Calculated properties

HSE06@PBE predicts that the (001) surface of alpha-cristobalite SiO2 [P41212] (12.4 Å film) has a calculated E_g (direct) of 5.594 eV. In experiments on bulk SiO2 (P42/mnm), the optical gap is 8.75 eV (single crystal, 290 K, optical absorption threshold). DFT (PBE) predicts that the (001) surface of CdHfO3 [C2/m] (7.1 Å film) has a calculated E_g (direct) of 2.692 eV. DFT (PBEsol) predicts that the (11-20) facet of SSeZn2 [R3m] (film 7.8 angstroms in thickness) has a calculated E_g (direct) of 2.170 eV. HSE06@PBE gives HfO4Zr [Pc] a calculated E_g (direct) of 6.235 eV. rev-vdW-DF2 predicts that a sheet of Ge2SSe [Pmc21] (2 layers) has a calculated E_g (direct) of 1.261 eV. Experiment gives bulk Ge2SSe (alloy, Pnma) a smallest direct gap of 1.38 eV (polarised absorption and photoreflectance). RPBE gives the (110) facet of BC2P [P2221] (film 14.3 angstroms in thickness) a calculated E_g (direct) of 0.426 eV. DFT (LDA) predicts that the (101) facet of GeMg4Si [P4/mmm] (film 3.6 angstroms in thickness) has a calculated E_g (direct) of 0.686 eV. HSE06@PBE predicts that the (110) surface of zinc-blende SiGe [F-43m] (7.9 Å film, hydrogen-capped) has a calculated E_g (direct) of 1.865 eV. PBE0@PBE predicts that a sheet of HfZrS4 [C2/m] (2 layers) has a calculated E_g (direct) of 2.665 eV. DFT (PBEsol) gives AlGaO3 [R-3] a calculated E_g (direct) of 3.784 eV. Experimentally, AlGaO3 (alloy, R-3c) has a band gap of 6.45 eV (film, XPS energy-loss onset). optB86b-vdW gives rutile SnO2 [P42/mnm] a calculated E_g (direct) of 0.692 eV. Measurements on it find a band gap of 3.8 eV (rutile, powder, UV-vis-NIR diffuse reflectance). PBE0@PBE gives the (010) facet of As2GaIn2P [Cm] (film 4.2 angstroms in thickness) a calculated E_g (direct) of 3.036 eV. DFT (PBEsol) gives the (11-20) facet of L11 AgSbTe2 (film 4.3 angstroms in thickness) a calculated E_g (direct) of 0.736 eV. HSE06@PBE predicts that the (100) facet of BaCdFSb [P4/nmm] (film 4.6 angstroms in thickness) has a calculated E_g (direct) of 1.185 eV. HSE06@PBE predicts that the (11-20) facet of ilmenite-type GeMgO3 [R-3] (film 9.8 angstroms in thickness) has a calculated E_g (direct) of 4.525 eV. Experiment gives bulk GeMgO3 (Pbca) an optical gap of 5.68 eV (polycrystal, 295 K, diffuse reflectance). DFT (PBE) predicts that Br12LiNaNb2 [Pc] has a calculated E_g (direct) of 1.445 eV. rev-vdW-DF2 predicts that In2BrI [Amm2] has a calculated E_g (direct) of 1.212 eV. DFT (PBE) gives the (110) surface of AlTaO4 [C2/m] (7.2 Å film) a calculated E_g (direct) of 4.019 eV. PBE0@PBE predicts that CuPt-type AlInP2 has a calculated E_g (direct) of 3.041 eV. Experiment gives In0.5Al0.5P (zincblende random alloy, F-43m) a smallest direct gap of 2.6 eV (film, low-temperature optical absorption). HSE06@PBE gives a nanosheet of Ga2SSe [C2/m] (layer count 1) a calculated E_g (direct) of 3.175 eV. DFT (PBE) predicts that the (11-20) facet of C2SiSn [P63mc] (film 6.7 angstroms in thickness) has a calculated E_g (direct) of 0.770 eV. HSE06@PBE predicts that the (110) facet of chalcopyrite MgN2Si (film 4.9 angstroms in thickness) has a calculated E_g (direct) of 3.498 eV. In experiments on MgN2Si (Pna21), the smallest direct gap is 6.35 eV (film, optical transmittance). WC gives the (100) facet of Pb2SSe [P4/nmm] (film 4.3 angstroms in thickness) a calculated E_g (direct) of 1.687 eV. Experimentally, bulk PbS0.5Se0.5 (alloy, Fm-3m) has a band gap of 0.33 eV (300 K). hybrid DFT (HSE06) gives the (100) facet of BaBiBrO2 [I4mm] (film 4.1 angstroms in thickness) a calculated E_g (direct) of 3.894 eV. PW91 gives the (11-20) facet of ClFHNa [R3m] (film 4.1 angstroms in thickness) a calculated E_g (direct) of 5.651 eV. DFT (LDA) predicts that AlN4Sc3 [C2/m] has a calculated E_g (direct) of 1.234 eV. HSEsol predicts that AlInN2 [R-3m] has a calculated E_g (direct) of 3.516 eV. As measured, Al0.5In0.5N (alloy, wurtzite, P63mc) has an optical gap of 2.56 eV (film, sputtered on sapphire, degenerate n-type 10^20-10^21 cm-3, Burstein-Moss shifted). vdW-DF-cx predicts that the (001) facet of PtSSi [P213] (film 11.7 angstroms in thickness) has a calculated E_g (direct) of 0.696 eV. hybrid DFT (HSE06) predicts that As4Ga3In2Sb [R3m] has a calculated E_g (direct) of 0.269 eV. r²SCANh predicts that the (100) facet of AgKS4Sb2 [C2] (film 17.1 angstroms in thickness) has a calculated E_g (direct) of 2.027 eV. PW91 gives tetragonal SeTl [I4/mcm] (remark: doubtful: the gap is so narrow that the bands may be crossed or inverted) a calculated E_g (direct) of 0.632 eV. In experiments on it, the smallest direct gap is 0.99 eV (in the basal plane, polarised optical measurement). GLLB-SC gives a (001) surface slab of O2Te (t ≈ 9 Å, outermost Te atoms replaced with Se) a calculated E_g (direct) of 4.277 eV.